First-principles data

SevenNet-l3i5 (machine-learned potential) gives Ru2NiSi6 (Immm) a Voigt–Reuss–Hill shear modulus of 37.40 GPa and a VRH Young's modulus of 104.6 GPa.
MACE-MPA-0 (machine-learned potential) predicts that ScSbO$_4$ (I4$_1$/amd) has a Voigt–Reuss–Hill shear modulus of 50.63 GPa, a VRH Young's modulus of 136.6 GPa, an elastic stiffness constant C$_{11}$ of 231.7 GPa, an elastic stiffness constant C$_{12}$ of 87.49 GPa, an elastic stiffness constant C$_{13}$ of 106.9 GPa and an elastic stiffness constant C$_{33}$ of 304.8 GPa.
PET-MAD-S 1.6 (machine-learned potential) predicts that Zr$_8$CN$_7$ (C2/m) has a Voigt–Reuss–Hill shear modulus of 140.1 GPa and a VRH Young's modulus of 344.4 GPa.
PET-OMAD-S (machine-learned potential) predicts that ordered Ti$_{0.5}$Hf$_{0.5}$GeSi (C2) has a Voigt–Reuss–Hill shear modulus of 87.35 GPa and a VRH Young's modulus of 212.7 GPa.
SevenNet-l3i5 (machine-learned potential) gives Mg$_3$SSe$_2$ (Imm2) a Voigt–Reuss–Hill shear modulus of 17.25 GPa, a VRH Young's modulus of 46.11 GPa, a polycrystalline Poisson's ratio ν (Hill average) of 0.337, a v$_L$ (polycrystal) of 4.965 km/s, an isotropic aggregate V$_S$ of 2.464 km/s and an elastic Debye temperature θ$_D$ of 279.3 K.
vdW-DF-cx predicts that Ga2AlAs3 (I-4m2) has a Voigt–Reuss–Hill shear modulus of 39.91 GPa, a VRH Young's modulus of 99.84 GPa, an elastic stiffness constant C$_{11}$ of 127.9 GPa, an elastic stiffness constant C$_{12}$ of 24.15 GPa and an elastic stiffness constant C$_{13}$ of 48.49 GPa.
r²SCAN gives cubic rubidium germanium iodide a Voigt–Reuss–Hill shear modulus of 11.99 GPa, a VRH Young's modulus of 30.06 GPa, an elastic stiffness constant C$_{11}$ of 46.18 GPa, an elastic stiffness constant C$_{12}$ of 7.37 GPa and an elastic stiffness constant C$_{44}$ of 8.60 GPa.
PBE+D3(BJ) gives cubic gallium arsenide a Voigt–Reuss–Hill shear modulus of 42.46 GPa, a VRH Young's modulus of 105.6 GPa, an elastic stiffness constant C$_{11}$ of 107.3 GPa, an elastic stiffness constant C$_{12}$ of 49.04 GPa and an elastic stiffness constant C$_{44}$ of 54.69 GPa. Experiment gives it a shear modulus of 46.6 GPa, a Young's modulus of 116 GPa, a C11 of 122.1 GPa (zincblende), a C12 of 53.8 GPa (cubic, single crystal) and a C44 of 59.4 GPa (at room temperature, on a single crystal).
PET-OMat-S (machine-learned potential) predicts that Cd$_3$Mg$_3$S$_5$Te (P3m1) has a Voigt–Reuss–Hill shear modulus of 16.57 GPa, a VRH Young's modulus of 44.65 GPa, an elastic stiffness constant C$_{11}$ of 70.89 GPa, an elastic stiffness constant C$_{12}$ of 39.70 GPa, an elastic stiffness constant C$_{13}$ of 34.12 GPa and an elastic stiffness constant C$_{33}$ of 81.67 GPa.
MACE-MPA-0+D3(BJ) (machine-learned potential) gives Cd$_4$Hg$_2$SeS$_5$ (P3m1) a Voigt–Reuss–Hill shear modulus of 11.98 GPa, a VRH Young's modulus of 33.45 GPa, an elastic stiffness constant C$_{11}$ of 76.71 GPa, an elastic stiffness constant C$_{12}$ of 45.19 GPa, an elastic stiffness constant C$_{13}$ of 39.19 GPa and an elastic stiffness constant C$_{33}$ of 81.88 GPa.
MACE-MPA-0 (machine-learned potential) gives fluorite-type PtSn2 (Fm-3m) a Voigt–Reuss–Hill shear modulus of 23.66 GPa, a VRH Young's modulus of 64.87 GPa, an elastic stiffness constant C$_{11}$ of 132.1 GPa, an elastic stiffness constant C$_{12}$ of 59.40 GPa, an elastic stiffness constant C$_{44}$ of 17.63 GPa and a polycrystalline Poisson's ratio ν (Hill average) of 0.371.
MACE-MPA-0 (machine-learned potential) gives TaVMo (P3m1) a Voigt–Reuss–Hill shear modulus of 61.56 GPa, a VRH Young's modulus of 170.2 GPa, an elastic stiffness constant C$_{11}$ of 300.9 GPa, an elastic stiffness constant C$_{12}$ of 197.1 GPa, an elastic stiffness constant C$_{13}$ of 213.4 GPa and an elastic stiffness constant C$_{33}$ of 332.8 GPa.